{"formula": "hexagonal Mo3Rh2Ni", "sg": "P-6m2", "xc": "GGA-PBEsol", "lowest zone-centre optic mode frequency (negative when imaginary) [1/cm]": 72.04}
{"formula": "In5Al3P8", "sg": "Cm", "xc": "r²SCAN", "lowest zone-centre optic mode frequency (negative when imaginary) [1/cm]": 50.28}
{"formula": "BeZn4SeTe4", "sg": "Imm2", "case": "+1% biaxial strain in the (100) plane", "xc": "r²SCAN", "longest Zn bond length in the first coordination shell [Å]": 2.647, "strain component in the direction normal to (100) [%]": -0.626}
{"formula": "orthorhombic Au3SF2", "sg": "Immm", "case": "+2.4% uniaxial strain along [100]", "xc": "HSE06+D3(BJ)", "volume [Å³/atom]": 17}
{"formula": "monoclinic Au2Al2S3Se", "sg": "C2", "xc": "GGA-PBEsol", "hole effective mass m_h* harmonically averaged over directions [m0]": 0.635, "Hill-averaged shear modulus G_H [GPa]": 18.94, "VRH-averaged elastic modulus E [GPa]": 50.60, "Poisson's ratio (Voigt–Reuss–Hill average)": 0.336, "longitudinal wave speed c_L in a polycrystal [km/s]": 3.512}
{"formula": "Ga2AlP2As", "sg": "Cm", "case": "+1.6% uniaxial strain along [100]", "xc": "r²SCAN", "longest Al bond length in the first coordination shell [Å]": 2.432, "⟨ε_⊥⟩ [%]": -0.354}
{"formula": "orthorhombic Cu2CdSiS2Se2", "sg": "Fmm2", "case": "at 2 GPa", "xc": "HSE06", "longest Cd bond length in the first coordination shell [Å]": 2.613, "dilatation ΔV/V [%]": -2.749}
{"formula": "tetragonal ScTaO4", "sg": "I-4m2", "case": "-1.5% uniaxial strain along [001]", "xc": "GGA-PBEsol", "lowest zone-centre optic mode frequency (negative when imaginary) [1/cm]": 104.7, "directionally averaged lattice thermal conductivity κ_L at 300 K [W m⁻¹ K⁻¹]": 13.45, "κ_lat ⊥ c at 300 K [W m⁻¹ K⁻¹]": 17.95, "κ_L along the c axis at 300 K [W m⁻¹ K⁻¹]": 4.438, "average κ_L at 300 K (isotopically pure) [W m⁻¹ K⁻¹]": 13.45}
{"formula": "tetragonal Ba4Si3O10", "sg": "I4/mmm", "xc": "GGA-PBEsol", "stiffness matrix element C33 [GPa]": 191.7, "stiffness matrix element C44 [GPa]": 55.53, "Poisson's ratio (Voigt–Reuss–Hill average)": 0.279, "longitudinal wave speed c_L in a polycrystal [km/s]": 5.957, "shear sound speed (polycrystalline) [km/s]": 3.301, "θ_D from elastic constants [K]": 478.7}
{"formula": "monoclinic KRbAg2ZrTe4", "sg": "P2", "xc": "SevenNet-l3i5 (machine-learned potential)", "volume [Å³/atom]": 36}
{"formula": "tetragonal ordered CuIn0.5Ga0.5", "sg": "P4/mmm", "xc": "HSE12s", "remark": "doubtful", "mean magnitude of the group velocity on the Fermi surface [10⁵ m/s]": 10.54}
{"formula": "trigonal Mg4SSeTe2", "sg": "P3m1", "xc": "PET-OMAD-S (machine-learned potential)", "Hill-averaged shear modulus G_H [GPa]": 12.37, "VRH-averaged elastic modulus E [GPa]": 33.71, "stiffness matrix element C11 [GPa]": 59.12, "stiffness matrix element C12 [GPa]": 34.68, "stiffness matrix element C13 [GPa]": 30.03, "stiffness matrix element C33 [GPa]": 60.04}
{"formula": "monoclinic Be3Mg2CdSe6", "sg": "C2", "xc": "r²SCAN", "average distance from Mg to its 4 nearest neighbors [Å]": 2.542, "average distance from Cd to its 4 nearest neighbors [Å]": 2.614}
{"formula": "scheelite-type HfSiO4", "sg": "I41/a", "case": "-2.4% biaxial strain in the (110) plane", "xc": "OFR2", "volume [Å³/atom]": 9, "measured": "unstrained HfSiO4 (I41/amd): volume 10.73 Å³/atom (diffraction)"}
{"formula": "rhombohedral HgZnSSe", "sg": "R3m", "case": "-1.5% biaxial strain in the (0001) plane", "xc": "r²SCAN", "volume [Å³/atom]": 24}
{"formula": "cubic Sc4PSe3", "sg": "Pm-3m", "case": "-1% biaxial strain in the (111) plane", "xc": "HSE06", "remark": "without LO-TO splitting", "highest optical phonon frequency at Γ [1/cm]": 301}